| Formula | Space group | System | Theory | Remark | Result | experimental value |
|---|---|---|---|---|---|---|
| orthorhombic strontium indium oxide (Sr3InO) | #51 | neutral point defect V_{O}, 30-atom cell, chemical potentials of the pure elements | SOGGA | doubtful: it includes the strain energy of another functional's geometry | defect formation enthalpy ΔHf 5.2 eV | - |
| Al2ZnO4 spinel | #227 | point defect P_{O}, 1 of 16 replaced | LDA | doubtful: it includes the strain energy of another functional's geometry | substitution energy 8.9 eV | - |
| monoclinic ordered AlP0.6As0.4 | #5 | neutral point defect V_{P} (site 1 of 2), 30-atom simulation cell | r2SCAN+D3(BJ)-ATM | - | net spin magnetic moment per cell 1 μ_B; maximum spin magnetic moment on a single atom 0.080 μ_B | - |
| orthorhombic strontium copper oxide (Sr2CuO3) | #71 | point defect Na_{Sr}, 1 of 10 replaced | PBEsol+DMFT | - | maximum long-time d-shell magnetic moment in the paramagnetic phase 0.228 μ_B; max. instantaneous d moment 0.825 μ_B | - |
| monoclinic HfGe3O8 | #10 | neutral point defect Li_{i}, 48-atom cell, chemical potentials of the pure elements | GGA-PBEsol | - | defect formation enthalpy ΔHf -0.5 eV | - |
| Ca4Pd2N | I4/mmm | (100) surface, 7.0 Å film | r²SCAN | - | workfunction 2.8 eV | - |
| ZrTiPt2Pd4 | P4/mmm | - | r2SCAN+SOC | - | ZrPtPd2–TiPtPd2 mixing energy (P4/mmm endmembers as reference) 5.830 meV atom⁻¹ | - |
| orthorhombic hafnium titanium carbide (HfTi2C) | #65 | (100) face, 9.2 Å slab | mBEEF | - | workfunction 4.0 eV | - |
| orthorhombic tantalum vanadium germanide (TaV2Ge6) | #21 | (001) face, 13.2 Å slab | r²SCAN | - | density of electronic states g(E) within roughly 0.2 eV on either side of the Fermi level 0.494 states/eV per atom; spin polarisation near the Fermi level 7.87 %; maximum spin magnetic moment on a single atom 2.038 μ_B | - |
| rock salt MgSe | - | point defect Ir_{Mg}, 1 of 16 replaced | WC | doubtful: it includes the strain energy of another functional's geometry | substitution energy 4.3 eV | - |
| monoclinic Ge7C | #6 | - | HSE | - | density of electronic states g(E) within roughly 0.4 eV on either side of the Fermi level 0.058 states/eV per atom | - |
| monoclinic Sn3TiSAsSe6 | #8 | dopants far apart | BEEF-vdW | doubtful: it includes the strain energy of another functional's geometry | defect–defect interaction energy (negative if attractive) 0.018 eV | - |
| Nb3MoRu | C2/c | - | HSE | - | density of electronic states g(E) within roughly 0.4 eV on either side of the Fermi level 0.337 states/eV per atom | - |
| Ga6P2As3Sb | Pmm2 | neutral P vacancy, 24-atom cell | r2SCAN+D3(BJ) | - | theoretical gap between the highest occupied and lowest unoccupied levels 0.000 eV | - |
| Sc2Al | P63/mmc | - | SCAN | - | density of electronic states g(E) within roughly 0.4 eV on either side of the Fermi level 1.041 states/eV per atom | - |
| Au3AgCu2 | P4/mmm | (101) surface, 10.9 Å film | BEEF-vdW | - | workfunction 4.9 eV | - |
| tetragonal In6ZnSiN8 | #111 | point defect Al_{Si}, 1 of 4 replaced | GGA-PBEsol | - | substitution energy 0.9 eV | - |
| rhombohedral intermetallic BaIr | #166 | neutral point defect V_{Ba}, 28-atom simulation cell | GGA-PBEsol | - | spin polarisation near the Fermi level 5.71 %; maximum spin magnetic moment on a single atom 0.124 μ_B | - |
| rhombohedral scandium iridium silicide (Sc4Ir2Si) | #166 | (11-20) face, 11.3 Å slab | r2SCAN+SOC | - | workfunction 3.6 eV | - |
| orthorhombic intermetallic SrNiAl2 | #63 | point defect Sn_{Al}, 1 of 16 replaced | r²SCAN | - | substitution energy -0.1 eV | - |
| rhombohedral ZnS2C2O6F6 | #148 | sheet, layer count 2 | r2SCAN+D3(BJ) | - | reciprocal of the direction-averaged inverse hole effective mass 1.776 m₀ | - |
| orthorhombic intermetallic BaAg2Sn2 | #69 | - | r2SCAN+SOC | - | mean atomic volume 27 Å³ per atom | BaAg2Sn2 (I4/mmm): volume = 26.26 Å³/atom (diffraction) |
| tetragonal intermetallic Ni3InAl2(101) surface | #123 | 11.1 Å slab | GAM | - | density of electronic states g(E) within roughly 0.2 eV on either side of the Fermi level 0.497 states/eV per atom | - |
| trigonal thallium technetium fluoride (Tl2TcF6) | #164 | - | LDA | doubtful: the average over energy may be far from the value at the Fermi level itself, and can even change the other way | density of electronic states g(E) within roughly 0.4 eV on either side of the Fermi level 0.918 states/eV per atom | - |
| orthorhombic intermetallic Y3Zn2Al3(110) surface | #63 | 8.1 Å slab | GGA-PBEsol | - | density of electronic states g(E) within roughly 0.2 eV on either side of the Fermi level 0.840 states/eV per atom | - |
| rhombohedral ordered Hg0.6Zn0.4Te(11-20) surface | #160 | 9.0 Å slab | N12 | - | conduction band minimum below the vacuum level 3.8 eV | - |
| trigonal Ca2OCl2 | #164 | - | PBEsol+D3 | - | conduction-band effective mass 0.76 m₀ | - |
| orthorhombic intermetallic Ti8Cd2CuAg | #25 | - | HISS | doubtful: it includes the strain energy of another functional's geometry | Ti4CdAg–Ti4CdCu mixing energy (Pmmn endmembers as reference) 1.406 meV atom⁻¹ | - |
| CaF2 | Fm-3m | (311) surface, 16.3 Å film | GGA-PBEsol | - | IP 7.4 eV | CaF2 (Fm-3m): ionisation energy = 11.96 eV (printed as work function, Fermi energy plus half the gap) |
| tetragonal titanium selenide (Ti5Se4) | #87 | point defect Ta_{Ti} (12-fold site), 1 of 15 replaced | GGA-PBEsol | - | substitution energy 0.5 eV | - |
| hexagonal Cd3SSeTe(10-10) surface | #186 | 3.8 Å slab | HSE | - | IP 5.7 eV | - |
| orthorhombic intermetallic Rh3CuAl4 | #47 | - | GGA-PBEsol | - | density of electronic states g(E) within roughly 0.4 eV on either side of the Fermi level 0.361 states/eV per atom | - |